Simulation summary

We ran HSE06@PBE on AlBN$_2$ (space group P3m1) and found that its calculated minimum vertical band gap is 6.515 eV. Experiment gives BaSrTi2O6 (alloy, Pm-3m) a smallest direct gap of 3.96 eV (film, optical transmittance). When BaSrTi2O6 (space group Fm-3m) is calculated with MS2, the calculated minimum vertical band gap is 2.194 eV. We ran r²SCAN on InGa$_2$Al$_3$N$_6$ (space group Cm) and found that its calculated minimum vertical band gap is 2.474 eV. In the lab, TiO2 (anatase, I41/amd) shows a smallest direct gap of 3.98 eV (experiment quoted from earlier work). When TiO$_2$ (titanium dioxide) (space group P6$_2$22) is calculated with GGA-PBE, the calculated minimum vertical band gap is 3.571 eV. In experiments on GaSb (P63mc), the band gap is 0.84 eV (nanostructure, monochromated valence EELS onset). When wurtzite GaSb (space group P63mc) is calculated with HSE06@PBE, the calculated minimum vertical band gap is 0.675 eV. In experiments on Sb2SSe2 (alloy, Pnma), the band gap is 1.25 eV (nanostructure, optical absorption). When Sb$_2$SSe$_2$ (space group P3m1) (under 3 GPa pressure) is calculated with LAK, the calculated minimum vertical band gap is 0.462 eV. We ran GGA-PBEsol on Cu$_4$OS (space group P-43m) (ε_[111] = +2%, uniaxial) and found that its calculated minimum vertical band gap is 1.125 eV. When zinc aluminate spinel (biaxially strained by +1.2% in the (001) plane) is calculated with rSCAN, the calculated minimum vertical band gap is 4.664 eV. Measurements on Mg2Ge (fluorite, Fm-3m) at ambient pressure find a smallest direct gap of 1.6 eV (Γ15 to Γ1 transition, from optical spectra). When antifluorite magnesium germanide (under 1 GPa pressure) is calculated with HSE06@PBE, the calculated minimum vertical band gap is 1.843 eV. We ran HSE06@PBE on SrAu$_2$O$_4$ (space group I4$_1$/a) and found that its calculated minimum vertical band gap is 3.386 eV. Experiment gives NaI (Fm-3m) a band gap of 5.9 eV (rock salt, mostly low-temperature values). When rock-salt sodium iodide is calculated with PBEsol+SOC, the calculated minimum vertical band gap is 3.174 eV. When S (space group P3121) is calculated with HSE, the calculated minimum vertical band gap is 2.824 eV.